Computed values

Au3Ca2As (Fmmm) by r²SCAN → σ_abs/V for a small spherical nanoparticle in water at λ = 400–700 nm 22 μm²/μm³, σ_abs/V for a small spherical nanoparticle in water at λ = 700–1350 nm 3.8 μm²/μm³
In5Sr (P6/mmm) by r²SCAN → shortest In–In distance 3.00 angstrom, shortest Sr–In distance 3.56 angstrom
matlockite-type BaBrF (P4/nmm) by HSE06 → calculated bandgap energy 6.06 eV [lab value: optical gap 7.6 eV (excitation spectrum threshold)]
Zn2Ca4Sr (P2_1/m) by r²SCAN → saturation magnetic polarisation Js 0.016 T, spin polarization at the Fermi level -12 %
AuPt2Mo (P4/mmm) by r²SCAN → E_form -0.24 eV/atom
ZrSc2O (Cmmm) by r²SCAN → 44 component of the elastic stiffness tensor in Voigt notation 58.7 GPa, 55 component of the elastic stiffness tensor in Voigt notation 51.3 GPa, 66 component of the elastic stiffness tensor in Voigt notation 54.4 GPa
PtFe4W (F-43m) by r²SCAN with spin–orbit coupling → orbital magnetic moment of tungsten with spins along the a axis -0.042 Bohr magnetons, orbital magnetic moment of iron with spins along the a axis 0.066 Bohr magnetons, orbital magnetic moment of platinum with spins along the a axis 0.036 Bohr magnetons
MnSb2Te4 (C2/m) by r²SCAN+rVV10 → volume per atom 31.2 Å^3/atom
SnTiAs (P4/nmm) by r²SCAN → optical dielectric constant (real part, 633 nm) 2.6, ε2 at 633 nm 16
BaVS3 (barium vanadium sulfide) (Cc) by r²SCAN → 46 component of the elastic stiffness tensor in Voigt notation 0.7 GPa
MoFe5Pt6 (Immm) by r²SCAN → electronic density of states N(EF) with SO coupling 0.55 per eV per atom
Co2La5B6 (R-3m) by r²SCAN → E_form -0.40 eV/atom
CeAc2CrO6 (Fm-3m) by HSE06 → calculated smallest direct gap 0.98 eV
C8H7NO6 (P2_1/m) by r²SCAN+rVV10 → electron band mass 2.20 mₑ
C16H10F10KNO (P-1) by r²SCAN+rVV10 → shortest C–H distance 1.09 angstrom, shortest C–F distance 1.33 angstrom, shortest C–N distance 1.36 angstrom, shortest C–O distance 1.43 angstrom, shortest K–O distance 2.64 angstrom
ZnTiZrN (Cmcm) by r²SCAN → average partial charge on zirconium by Bader partitioning 1.50 e, average partial charge on titanium by Bader partitioning 1.40 e, average partial charge on zinc by Bader partitioning -0.96 e, average partial charge on nitrogen by Bader partitioning -1.94 e